DFT results

| Formula | Space group | Case | Method | Remark | Result | expt. |
|---|---|---|---|---|---|---|
| Al<sub>4</sub>Ga<sub>4</sub>P<sub>3</sub>As<sub>5</sub> | #8 | lattice fixed to that of In<sub>4</sub>Al<sub>4</sub>P<sub>3</sub>As<sub>5</sub> | PBE0 | - | computed bandgap 2.1 eV | - |
| Pb<sub>2</sub>Ag<sub>2</sub>Ba | #139 | - | optB86b-vdW | - | volume per atom 29 Å^3/atom | - |
| CH2ClF | P21 | at 4 GPa | PBEsol+D3 | without LO-TO splitting | highest Γ-point phonon frequency 3109 cm-1 | - |
| CrBaF<sub>6</sub> | #166 | - | SOGGA11 | - | volume per atom 18 Å^3/atom | volume = 13.83 Å³/atom (diffraction) |
| Al<sub>2</sub>BeTe<sub>3</sub>Se | #1 | - | PET-OMAD-S (machine-learned potential) | - | heat of formation -0.5 eV atom⁻¹ | - |
| ordered Cd<sub>0.2</sub>Zn<sub>0.8</sub>O | #160 | - | DD-r²SCANH | - | computed minimum direct band gap 2.218 eV | - |
| ZnLiAu<sub>4</sub>Cd<sub>2</sub>Ba<sub>2</sub> | #21 | - | r²SCAN+SOC | - | volume per atom 24 Å^3/atom | - |
| GaLuY<sub>2</sub>N | #123 | - | PET-MAD-S 1.6 (machine-learned potential) | - | min. optical phonon freq. at Γ (imag. as negative) 92.57 cm-1 | - |
| PbCdSn2Se4 | Pmmm | - | MACE-MPA-0 (machine-learned potential) | - | B<sub>0</sub> 47 GPa | - |
| InLiMg<sub>2</sub>Se<sub>4</sub> | #8 | - | PET-MAD-S 1.6 (machine-learned potential) | - | min. optical phonon freq. at Γ (imag. as negative) 51.59 cm-1 | - |
| AlBP<sub>2</sub> | #115 | under uniaxial strain of -1.5% in the [110] direction | hybrid DFT (HSE06) | - | computed bandgap 1.2 eV | - |
| Hf3ScTi4P4 | I4mm | - | hybrid DFT (HSE06) | - | density of states N(E) averaged over approximately E<sub>F</sub> ± 0.4 eV 0.402 states/eV per atom | - |
| GaS | #58 | under uniaxial strain of +2% in the [100] direction | DFT (r2SCAN) | - | longest S bond length in the first coordination shell 2.338 Å; ⟨ε<sub>⊥</sub>⟩ -0.528 % | - |
| VB<sub>3</sub> | #12 | - | HSE03+SOC | - | volume per atom 8 Å^3/atom | - |
| AlB2N3 | I-4m2 | +1% biaxial strain in the (001) plane | DFT (r2SCAN) | - | min. optical phonon freq. at Γ (imag. as negative) 348.7 cm-1; κ<sub>l</sub>,avg (300 K) 154.7 W/(m·K); basal-plane (⊥ c) lattice thermal conductivity at T = 300 K 179.4 W/(m·K); lattice thermal conductivity (κ<sub>xx</sub> + κ<sub>yy</sub> + κ<sub>zz</sub>)/3 at 300 K with one isotope per element 165.8 W/(m·K) | - |
| MgInBr3 | Pm-3m | - | HISS | - | computed bandgap 4.4 eV | - |
| W3Mo5 | P4/mmm | - | r²SCAN-L | - | volume per atom 16 Å^3/atom | - |
| ZnPt<sub>3</sub>CaSr | #160 | at 20 gigapascals | DFT (PBEsol) | without LO-TO splitting | highest Γ-point phonon frequency 309 cm-1 | - |
| Sr<sub>5</sub>BaSi<sub>2</sub>O<sub>10</sub> | #42 | - | SG4 | - | computed bandgap 3.5 eV | - |
| ZrBa<sub>2</sub>GeO<sub>6</sub> | #225 | - | DFT (r2SCAN) | - | heat of formation -3.1 eV atom⁻¹ | - |
| Pt<sub>5</sub>V | #65 | lattice fixed to that of TiPt<sub>5</sub> | rev-vdW-DF2 | - | magnetic moment 0.1 μ_B/atom | - |
| Ta2Nb7 | C2/m | - | hybrid DFT (HSE06) | - | min. optical phonon freq. at Γ (imag. as negative) 66.37 cm-1 | - |
| PtHf<sub>2</sub>S<sub>6</sub> | #164 | - | DFT (LDA) | - | computed minimum direct band gap 1.346 eV | - |
| RuCu3 | I4/mmm | - | DFT (PBEsol) | - | density of states N(E) averaged over approximately E<sub>F</sub> ± 0.2 eV 1.164 states/eV per atom; average band velocity magnitude at E<sub>F</sub> 1.637 10⁵ m/s; Hill-averaged shear modulus G<sub>H</sub> 69.73 GPa; Young's modulus E in the Hill approximation 187.8 GPa; elastic stiffness constant C<sub>11</sub> 252.8 GPa; elastic stiffness constant C<sub>12</sub> 178.8 GPa | - |
| InGaSTe | Pm | - | TASK | - | electron effective mass 0.31 m0 | - |
| Hg<sub>2</sub>Cd<sub>3</sub>S<sub>4</sub>Te | #44 | (100)-plane biaxial strain: -1.5% | Stillinger-Weber (force field) | - | min. optical phonon freq. at Γ (imag. as negative) 45.03 cm-1 | - |
| Sn<sub>3</sub>NiBa | #107 | - | DFT (PBEsol) | - | heat of formation -0.6 eV atom⁻¹ | - |
| Sc<sub>2</sub>AgAsSe<sub>2</sub> | #119 | - | DFT (r2SCAN) | - | computed bandgap 1.3 eV | - |
| La2NiZn | Fm-3m | - | HISS | - | density of states N(E) averaged over approximately E<sub>F</sub> ± 0.2 eV 0.565 states/eV per atom; average band velocity magnitude at E<sub>F</sub> 5.254 10⁵ m/s | - |
| Hf2AlC | C2/m | - | hybrid DFT (HSE06) | - | density of states N(E) averaged over approximately E<sub>F</sub> ± 0.4 eV 0.231 states/eV per atom; maximum phonon frequency at Γ (simulation cell) 644.3 cm-1 | - |
| Ta2NiPdAl2 | C2/m | - | DFT (PBEsol) | - | density of states N(E) averaged over approximately E<sub>F</sub> ± 0.2 eV 0.782 states/eV per atom; Hill-averaged shear modulus G<sub>H</sub> 119.1 GPa; Young's modulus E in the Hill approximation 298.6 GPa; Poisson's ratio (Voigt–Reuss–Hill average) 0.254; longitudinal sound speed in the polycrystalline material 5.698 km/s; transverse sound velocity v<sub>t</sub> of the polycrystalline aggregate 3.274 km/s | - |
| Ga<sub>3</sub>PAsSb | #8 | - | B3LYP | - | computed minimum direct band gap 1.376 eV | - |